Simulation summary

compound, space group, case, method, remark, result, experiment
Heusler AlCo2Ta, -, -0.5% equibiaxial strain in (001), r2SCAN, -, density of states N(E) averaged over approximately EF ± 0.2 eV 0.202 states/eV per atom; ⟨vF⟩ 4.845 10⁵ m/s; spin polarization near the Fermi level 100 %; highest spin moment of any atom 1.161 μB; strain energy Es 0.786 meV/atom; mean in-plane stress σ∥ (positive = tensile) -1.780 GPa, unstrained AlCo2Ta (Fm-3m): ordered moment = 0.75 μB (for Co)
orthorhombic CrLaC2, "Amm2, #38", -, PBEsol, -, ΘD (elastic) 463.8 K, -
cubic Xe, "Im-3m, #229", -, rVV10, -, calculated bandgap 5.72 eV, "Xe (solid, Fm-3m): band gap = 9.33 eV"
tetragonal Zn2Co2La, "I4/mmm, #139", lattice parameters set to LaPt2Zn2 values, PBEsol+DMFT, -, maximum dynamically screened moment of a d shell in the paramagnetic state 0.805 μB; maximum instantaneous local moment of a d shell 1.559 μB; m*/m_band 2.558, -
cubic inverse perovskite Ca3GeO, -, at p = 3 GPa, r²SCAN-L, -, E_onset (α = 10 μm⁻¹) 1.042 eV; reflectance R at λ = 589 nm 34.69 %; refractive index n (λ = 589 nm) 3.271; k (589 nm) 1.339; refractive index n (λ = 193 nm) 1.131; k (193 nm) 1.406, -
orthorhombic SnTa2Se4, "Imm2, #44", +3.6% equibiaxial strain in (100), PBEsol, -, density of states N(E) averaged over approximately EF ± 0.2 eV 0.392 states/eV per atom; strain energy Es 19.12 meV/atom; mean in-plane stress σ∥ (positive = tensile) 3.520 GPa, -
monoclinic C2H8MgN2O4S2, "P21/c, #14", -, rVV10, doubtful, directional harmonic mean hole mass ⟨1/mh*⟩⁻¹ 3.138 m₀, -
D022 Al3Nb, "I4/mmm, #139", -1% equibiaxial strain in (110), revTPSS, -, density of states N(E) averaged over approximately EF ± 0.2 eV 0.158 states/eV per atom; ⟨vF⟩ 2.918 10⁵ m/s; strain energy Es 3.637 meV/atom; mean in-plane stress σ∥ (positive = tensile) -3.652 GPa, -
trigonal MnLiTl2H6, "P-3m1, #164", -, PBEsol+DMFT, -, maximum dynamically screened moment of a d shell in the paramagnetic state 2.163 μB; maximum instantaneous local moment of a d shell 2.525 μB, -
tetragonal Ni3CuBa2P8, "P-4m2, #115", -2.4% [110] uniaxial strain, PET-MAD-S 1.6 (machine-learned potential), -, atomic volume 17.7 Å³ per atom, -
orthorhombic CoTaSi, "Cmcm, #63", -, PBEsol, -, calculated bandgap 0.00 eV, -
cubic BiMg6SbN, "F-43m, #216", +1% equibiaxial strain in (001), PBEsol, -, density of states N(E) averaged over approximately EF ± 0.2 eV 0.395 states/eV per atom; strain energy Es 0.417 meV/atom; mean in-plane stress σ∥ (positive = tensile) 0.315 GPa, -
tetragonal V2Sr3Se7, "I4/mmm, #139", at p = 3 GPa, PBEsol, -, magnetization M 0.18 μB/atom, -
orthorhombic C4H6I2N2Zn, "Cmcm, #63", at p = 2 GPa, MS1, doubtful, directional harmonic mean hole mass ⟨1/mh*⟩⁻¹ 0.836 m₀, -
Pd2NiSi4, C2/m, +0.8% uniaxial strain along [100], HSE06, -, density of states N(E) averaged over approximately EF ± 0.2 eV 0.265 states/eV per atom; strain energy Es 0.304 meV/atom; uniaxial stress (tension positive) 0.741 GPa, -
trigonal VPtHfS6, "P312, #149", -, rMGGAC, -, density of states N(E) averaged over approximately EF ± 0.2 eV 0.312 states/eV per atom; spin polarization near the Fermi level 99.85 %; highest spin moment of any atom 1.293 μB, -
monoclinic Ta2O5, "C2/m, #12", -, HSE06, -, lattice parameter a 8.615 Å; cell parameter along the b axis 6.675 Å; length of lattice vector c 5.888 Å; density 5.809 g/cc; average distance from each atom to its closest neighbor 1.870 Å; angle β between the conventional lattice vectors a and c 131.7 deg, Ta2O5 (rhombic): density = 8.2 g/cm³
monoclinic Cu2NiTi, "P21/m, #11", +0.5% equibiaxial strain in (001), PET-OMAD-S (machine-learned potential), -, atomic volume 12.3 Å³ per atom, -
trigonal In2CuAu2Co, "P3m1, #156", -, PBEsol, -, density of states N(E) averaged over approximately EF ± 0.2 eV 0.646 states/eV per atom; spin polarization near the Fermi level -43.17 %; highest spin moment of any atom 0.766 μB, -
orthorhombic VAu2BaSe4, "I222, #23", NM calculation, LDA, doubtful: it includes the strain energy of another functional's geometry, energy difference E − EFM (reference initialized as FM) 88.62 meV per V atom, -
tetragonal V2CuSi2, "P4/mbm, #127", -, r2SCAN, -, density of states N(E) averaged over approximately EF ± 0.2 eV 1.035 states/eV per atom, -
tetragonal TaP, "I41md, #109", "uniaxial strain ∥ [001]: +2%, transverse dimensions constant", HSE06, -, strain energy Es 6.411 meV/atom; uniaxial stress (tension positive) 6.472 GPa, -
tetragonal ZrGeO4, "P4/nbm, #125", -1% equibiaxial strain in (001), rigid-ion Morse (force field), -, atomic volume 10.2 Å³ per atom, unstrained ZrGeO4 (I41/a): volume = 10.41 Å³/atom (diffraction)
cubic TlCuPdZr, "F-43m, #216", -, r2SCAN, -, atomic volume 17.5 Å³ per atom, -